{"compound": "tetragonal Hf3VCo4", "space_group": "P4/mmm", "system": "-1% biaxial strain in the (001) plane", "method": "SevenNet-l3i5 (machine-learned potential)", "mean atomic volume [Å³ per atom]": 14.8}
{"compound": "hexagonal WTa3Se8", "space_group": "P-6m2", "method": "rev-vdW-DF2", "mean atomic volume [Å³ per atom]": 21.8}
{"compound": "rhombohedral double perovskite Ba2BiTaO6", "method": "PBEsol", "mean atomic volume [Å³ per atom]": 15.5}
{"compound": "tetragonal FeCo2Sn", "space_group": "P4/mmm", "method": "LDA", "remark": "doubtful: it relaxed to a cell whose proportions differ from the given one's by over 8%", "mean atomic volume [Å³ per atom]": 12.3}
{"compound": "rhombohedral MgMn4S3Se2", "space_group": "R3m", "method": "HSE06", "remark": "not the ground state", "mean atomic volume [Å³ per atom]": 24.2}
{"compound": "CaGa2GeO6", "space_group": "R-3", "method": "PBEsol", "mean atomic volume [Å³ per atom]": 12.0}
{"compound": "Ca4SbAsBr2", "space_group": "I-4m2", "method": "PET-OMat-S (machine-learned potential)", "mean atomic volume [Å³ per atom]": 30.5}
{"compound": "trigonal Zn6SSeTe4", "space_group": "P3m1", "method": "PBEsol", "mean atomic volume [Å³ per atom]": 25.6}
{"compound": "tetragonal Sr2PtAuGa12", "space_group": "I4/mmm", "method": "HSE03", "mean atomic volume [Å³ per atom]": 20.1}
{"compound": "hexagonal Xe", "space_group": "P63/mmc", "method": "PET-OMAD-S+D3(BJ) (machine-learned potential)", "mean atomic volume [Å³ per atom]": 55.1}
{"compound": "tetragonal CdRuNi2C", "space_group": "P4/mmm", "method": "MACE-MPA-0 (machine-learned potential)", "mean atomic volume [Å³ per atom]": 12.3}
{"compound": "rhombohedral Hg4CdS3Se2", "space_group": "R3m", "method": "r2SCAN", "mean atomic volume [Å³ per atom]": 22.1}
{"compound": "B2 TiPt", "experiment": "volume 16.26 Å³/atom (diffraction)", "method": "PBEsol", "mean atomic volume [Å³ per atom]": 15.5}
{"compound": "hexagonal BaRu3Ni2", "space_group": "P6/mmm", "method": "r2SCAN", "mean atomic volume [Å³ per atom]": 16.6}
{"compound": "tetragonal Co4Zn3Sn", "space_group": "I4/mmm", "method": "PBEsol", "mean atomic volume [Å³ per atom]": 12.1}
{"compound": "Ba3Mg4Zn2Sb6", "space_group": "P31m", "system": "-0.8% uniaxial strain along [11-20]", "method": "r2SCAN", "mean atomic volume [Å³ per atom]": 31.3}
{"compound": "CsB3S5", "space_group": "P1", "system": "+3% uniaxial strain along [100]", "method": "HSE06", "mean atomic volume [Å³ per atom]": 24.4}
{"compound": "HfNbMo2N4", "space_group": "P3m1", "method": "r2SCAN", "mean atomic volume [Å³ per atom]": 10.6}
{"compound": "cubic NbSn", "space_group": "Pm-3m", "method": "PBEsol", "mean atomic volume [Å³ per atom]": 19.1}
{"compound": "monoclinic Ir7Ni3", "space_group": "C2/m", "system": "+1.5% biaxial strain in the (001) plane", "method": "SevenNet-0 (machine-learned potential)", "mean atomic volume [Å³ per atom]": 13.7}
{"compound": "rhombohedral Hf6NO", "space_group": "R-3", "system": "at 6 GPa", "method": "PBEsol", "mean atomic volume [Å³ per atom]": 16.3}
{"compound": "monoclinic AgSnGe2Te4", "space_group": "P2/m", "method": "PBEsol", "mean atomic volume [Å³ per atom]": 26.2}
{"compound": "C6H11NO5", "space_group": "P1", "experiment": "volume 8.15 Å³/atom (150 K, diffraction)", "method": "rVV10", "mean atomic volume [Å³ per atom]": 8.1}
{"compound": "monoclinic BaSbO3", "space_group": "C2/m", "method": "PET-OMat-S (machine-learned potential)", "mean atomic volume [Å³ per atom]": 15.8}